Calculated properties

## Sr4Cd4SiGe3 (I4mm)
GGA-PBEsol results
compression modulus: 47 GPa

## Ca4H5F3 (P-43m)
GGA-PBEsol results
electron band mass: 1.40 m₀

## MgHgZn2Se4 (P-4m2), -1.5% biaxial strain in the (001) plane
WC results
ΔE vs. the undeformed cell: 1.703 meV/atom
average in-plane normal stress (+ tensile, − compressive): -0.754 GPa

## BaAu2SnS4 (I222)
GGA-PBEsol results
remark: without LO-TO splitting
ω_max(Γ): 333 cm-1

## Al7As5Sb2 (I-4m2)
vdW-DF3-opt1 results
calculated bandgap energy: 1.0 eV

## Nb4Ni4SiGe3 (I4mm)
GGA-PBEsol results
remark: without LO-TO splitting
ω_max(Γ): 401 cm-1

## Sr2AuO2I (R-3m)
MACE-MPA-0 (machine-learned potential) results
Voigt–Reuss–Hill shear modulus: 14.76 GPa
aggregate Young's modulus Y (VRH): 39.43 GPa
second-order elastic constant C11: 65.63 GPa
second-order elastic constant C12: 33.00 GPa
second-order elastic constant C13: 24.76 GPa
second-order elastic constant C33: 64.30 GPa

## LaZn2AlGe (Imm2)
HSE12s+SOC results
calculated bandgap energy: 0.0 eV

## PdAuAgIn2 (P3m1)
r2SCAN meta-GGA results
volume per atom: 20 Å3/atom

## CdMg2Zn2S2Te3 (Cm)
r2SCAN+rVV10 results
E_form: -0.9 eV per atom

## MgSnPAs (I212121)
r2SCAN meta-GGA results
volume per atom: 26 Å3/atom

## Nb2S5 (C2/m)
GGA-PBEsol results
E_form: -0.6 eV per atom

## NbAg3 (P4/nmm)
r2SCAN meta-GGA results
crystallographic density Dx: 9.742 g/cc
average nearest-neighbor distance: 2.814 Å
lattice constant a: 3.423 Å

## double perovskite Sr2AlTaO6 (Fm-3m)
vdW-DF-C09 results
volume per atom: 12 Å3/atom

## SnCd2Te3 (Ama2)
r2SCAN meta-GGA results
lowest zone-centre optic mode frequency (negative when imaginary): 26.97 cm-1

## GaSiTe3 (C2/m)
r2SCAN+rVV10 results
lowest zone-centre optic mode frequency (negative when imaginary): 51.44 cm-1

## Al4NPAs2 (Amm2), on the lattice of Ga4NPAs2
HISS results
calculated minimum direct band gap: 0.417 eV

## InGa3P3Sb (P3m1)
PBE0 results
calculated bandgap energy: 1.0 eV

## Mg5Si (P-62m)
PET-MAD-S 1.6 (machine-learned potential) results
Voigt–Reuss–Hill shear modulus: 13.79 GPa
aggregate Young's modulus Y (VRH): 37.21 GPa
second-order elastic constant C11: 61.64 GPa
second-order elastic constant C12: 34.07 GPa
second-order elastic constant C13: 27.46 GPa
second-order elastic constant C33: 68.44 GPa

## LaWO4 (Cmmm), on the lattice of ScWO4
MACE-MPA-0 (machine-learned potential) results
remark: doubtful: it relaxed to a cell whose proportions differ from the given one's by over 8%
lowest zone-centre optic mode frequency (negative when imaginary): -224.4 cm-1

## MgLuY (I4mm)
GGA-PBEsol results
compression modulus: 42 GPa

## Ta2Nb2Pt (Cm)
PET-OMat-S (machine-learned potential) results
compression modulus: 193 GPa

## Ca2SnS3 (P-3m1)
MVS results
calculated minimum direct band gap: 2.060 eV

## ω-Nb (P6/mmm)
EAM (force field) results
volume per atom: 19 Å3/atom
experimental value: Nb (Im-3m): volume = 18.56 Å³/atom (diffraction)